First-principles data

1. CsRbNi<sub>2</sub>I<sub>6</sub> (cesium rubidium nickel iodide) in P6<sub>3</sub>/mmc: r2SCAN+rVV10 E<sub>f</sub> -0.86 eV atom⁻¹
2. IrF<sub>6</sub> (iridium fluoride) in Im-3m: GGA-PBE magnetic moment 0.00 μB/atom
3. CsNiSe<sub>2</sub>H in P2<sub>1</sub>/m: r²SCAN E<sub>f</sub> -0.59 eV atom⁻¹
4. CdHfN<sub>2</sub> (cadmium hafnium nitride) in P3m1: r²SCAN r2SCAN high-frequency relative permittivity 8.17
5. LaNi<sub>4</sub>Si (lanthanum nickel silicide) in Cmmm: r²SCAN magnetic moment 0.00 μB/atom
6. NdPt2 in Fd-3m: GGA-PBE (remark: 4f levels left out) computed VBM–CBM gap 0.00 eV
7. BaErAgSe3 in Cmcm: r²SCAN (remark: 4f moments left out) magnetic moment 0.00 μB/atom
8. K<sub>2</sub>Ni<sub>3</sub>O<sub>4</sub> (potassium nickel oxide) in Fddd: r2SCAN+rVV10 magnetic moment 0.00 μB/atom
9. BeV2O6 in I4/mmm: r²SCAN magnetic moment 0.00 μB/atom
10. InCrF<sub>6</sub> (indium chromium fluoride) in Imma: r2SCAN+U atomic volume 18.9 A^3/atom
11. PdCl<sub>3</sub> (palladium chloride) in Immm: r2SCAN+rVV10 E<sub>f</sub> -0.62 eV atom⁻¹
12. Ba<sub>2</sub>Si<sub>6</sub>P<sub>6</sub>S<sub>5</sub> in C2: HSE computed direct band gap 1.99 eV
13. PbSnS<sub>3</sub> (lead tin sulfide) in Pnma: GGA-PBE magnetic moment 0.00 μB/atom
14. BeMnSe<sub>2</sub> (beryllium manganese selenide) in I-42d: HSE computed direct band gap 3.49 eV
15. Ra2LaTaO6 in R3: r2SCANh computed direct band gap 5.05 eV, density ρ 8.19 g/cm³, signed distance to the hull of all other phases (positive above) 152 meV/atom
16. Cs2LiLuCl6 in Fm-3m: an estimate of Ce³⁺'s light (PBEsol ΔSCF and a learned potential's force constants) estimated Stokes shift of the Ce³⁺ emission 0.11 eV, estimated PL linewidth of each Ce(III) doublet component at T = 300 K 131 meV
17. ZnSiO<sub>6</sub>H<sub>6</sub> in Pc: r2SCAN+rVV10 density ρ 3.41 g/cm³, signed distance to the hull of all other phases (positive above) 14 meV/atom, E<sub>coh</sub> per atom 4.26 eV atom⁻¹
18. SrCu<sub>2</sub>O<sub>3</sub> (strontium copper oxide) in Cmmm: r²SCAN atomic volume 13.2 A^3/atom
19. Co<sub>6</sub>Ge (cobalt germanide) in C2/m: r²SCAN E<sub>f</sub> 0.01 eV atom⁻¹
20. MoLi<sub>2</sub>O<sub>2</sub>F in Cmc2<sub>1</sub>: r2SCAN+U atomic volume 9.7 A^3/atom
21. MgTi<sub>2</sub>SnO<sub>6</sub> (magnesium titanium tin oxide) in R-3: r²SCAN bulk modulus K 42 GPa
22. CaMnF<sub>5</sub> (calcium manganese fluoride) in C2/c: r²SCAN computed direct band gap 1.53 eV
23. K<sub>2</sub>PdF<sub>4</sub> (potassium palladium fluoride) in P4/mmm: r²SCAN E<sub>f</sub> -2.39 eV atom⁻¹
24. LiBi<sub>2</sub>CuS<sub>4</sub> (lithium bismuth copper sulfide) in Cmcm: r2SCAN+rVV10 E<sub>f</sub> -0.54 eV atom⁻¹
25. ScSi in Pm-3m: r²SCAN atomic volume 18.3 A^3/atom
26. Tl3TmTe6 in Cm: HSE (remark: 4f levels left out) computed direct band gap 0.41 eV
27. La4I2BrCl3 in Cm: HSEsol E<sub>f</sub> -1.83 eV atom⁻¹
28. BaCuScTe3 in Cmcm: GGA-PBE density ρ 5.85 g/cm³, signed distance to the hull of all other phases (positive above) -24 meV/atom, E<sub>coh</sub> per atom 3.96 eV atom⁻¹
29. Li<sub>2</sub>Ba<sub>2</sub>BeAs<sub>4</sub> (lithium barium beryllium arsenide) in Ibam: r2SCAN+rVV10 atomic volume 22.4 A^3/atom
30. Ti2Be3Si in P63/mmc: r²SCAN E<sub>f</sub> -0.44 eV atom⁻¹
31. Cu<sub>3</sub>Pd<sub>4</sub>O<sub>8</sub> (copper palladium oxide) in Immm: r²SCAN magnetic moment 0.06 μB/atom
32. HfNi<sub>2</sub>CdSb<sub>2</sub> (hafnium nickel cadmium antimonide) in R3m: GGA-PBEsol magnetic moment 0.00 μB/atom